indium(III) selenide (Cmc2_1) | r2SCAN+rVV10 | bulk modulus 35 GPa [measured: In2Se3 (beta' (monoclinic, layered), C2/m): bulk modulus 41.7 GPa (powder, synchrotron XRD in diamond anvil cell)]
Ba2PdO2Cl2 (I4/mmm) | r2SCAN+rVV10 | bulk modulus 69 GPa
W2B3 (Cmcm) | r2SCAN meta-GGA | bulk modulus 348 GPa
CsMgMnSbO6 (P-1) | GGA-PBEsol | bulk modulus 76 GPa
RhSn10Ge4AsO32 (Fmmm) | r2SCAN meta-GGA | bulk modulus 217 GPa
Co4Ga (P-1) | r2SCAN meta-GGA | bulk modulus 183 GPa
Fe4B (P-42_1c) | r2SCAN meta-GGA | bulk modulus 179 GPa [measured: Fe4B (amorphous): bulk modulus 141 GPa (298 K, metallic glass, derived from measured elastic constants)]
La4GaTe3 (Cmmm) | r2SCAN+rVV10 | bulk modulus 56 GPa
Sc2Ta2W3Re2 (I4/mmm) | r2SCAN+rVV10 | bulk modulus 170 GPa
InAlO2 (R-3m) | r2SCAN+rVV10 | bulk modulus 172 GPa
K2Zn7Sn2As8 (P4_2/nmc) | r2SCAN+rVV10 | bulk modulus 50 GPa
Hf2W2AlC3 (P6_3/mmc) | r2SCAN meta-GGA | bulk modulus 240 GPa
Pt15TcS16 (C2/m) | r2SCAN meta-GGA | bulk modulus 154 GPa
Ti4GaGe3Sb3Te (P-4m2) | GGA-PBEsol | bulk modulus 105 GPa
Ce3ON3 (I-43m) | r2SCAN meta-GGA | bulk modulus 82 GPa
CuTc2O8 (P-1) | r2SCAN+U+rVV10 | bulk modulus 24 GPa
Li5Ag4CuSc6In4O20 (C2/m) | r2SCAN meta-GGA | bulk modulus 116 GPa
PaZrC2 (R-3m) | r2SCAN meta-GGA | bulk modulus 208 GPa
Ba2CaSc4In3O2 (I4/mmm) | r2SCAN meta-GGA | bulk modulus 43 GPa
TaNi (Cmcm) | r2SCAN meta-GGA | bulk modulus 231 GPa
Ho2GeO5 (P21/c) | r2SCAN meta-GGA | bulk modulus 130 GPa
NbNi8InGa6 (Pm-3m) | r2SCAN+rVV10 | bulk modulus 176 GPa
NbOsSi2 (Pbam) | r2SCAN meta-GGA | bulk modulus 235 GPa
Dy2Pd2O7 pyrochlore | r2SCAN meta-GGA | bulk modulus 205 GPa
BaRh6SiAs3 (P-6m2) | r2SCAN meta-GGA | bulk modulus 178 GPa
NaMg2GaTe4 (Pc) | r2SCAN+rVV10 | bulk modulus 33 GPa
Sc12Co6In (Im-3) | r2SCAN meta-GGA | bulk modulus 75 GPa
Ta3Au (P4/nmm) | r2SCAN meta-GGA | bulk modulus 206 GPa
Al2O2(TeO3) (P-1) | r2SCAN meta-GGA | bulk modulus 81 GPa
Ca3B2N4 (R-3m) | r2SCAN meta-GGA | bulk modulus 93 GPa
TiTa5C2N (Cm) | r2SCAN meta-GGA | bulk modulus 264 GPa
CsAuSn15Te15 (P1) | r2SCAN meta-GGA | bulk modulus 20 GPa